DFT-PBE gives Mg3ZnO4 (No. 221) a lowest zone-centre optic mode frequency (negative when imaginary) of 178.7 cm^-1.

HSEsol predicts that Cr2AlO4 (No. 141) has a total magnetic moment per atom of 0.00 Bohr magnetons per atom.

LDA+U predicts that Hf3TiO8 (C222) has a conduction-band effective mass of 0.88 m₀.

CHGNet 0.3.0 (machine-learned potential) gives beta-Fe2PO5 an atomic volume of 11.7 Å³/atom. Measurements on it find a volume of 11.08 Å³/atom (293 K, diffraction).

GW (G0W0@PBEsol) predicts that zincblende SiGe has a theoretical band gap of 1.02 eV. In the lab, Si0.5Ge0.5 (alloy, amorphous) shows an optical gap of 1.43 eV (film, hydrogenated a-Si,Ge:H, about 50 at.% Ge, magnetron sputtered, Tauc plot).

SevenNet-l3i5+D3(BJ) (machine-learned potential) predicts that Bi8Se9 (R-3m) has an elastic stiffness constant C44 of 21.00 GPa and a Hill-averaged Poisson ratio of 0.324.

DFT (r2SCAN) gives CuO (copper monoxide) (No. 186) an average DOS within approximately ±0.2 eV of the Fermi level of 1.087 states/eV per atom and an average Fermi velocity of 2.367 10⁵ m/s.

DFT-PBE predicts that CoPd (P-3m1) has an atomic volume of 13.3 Å³/atom.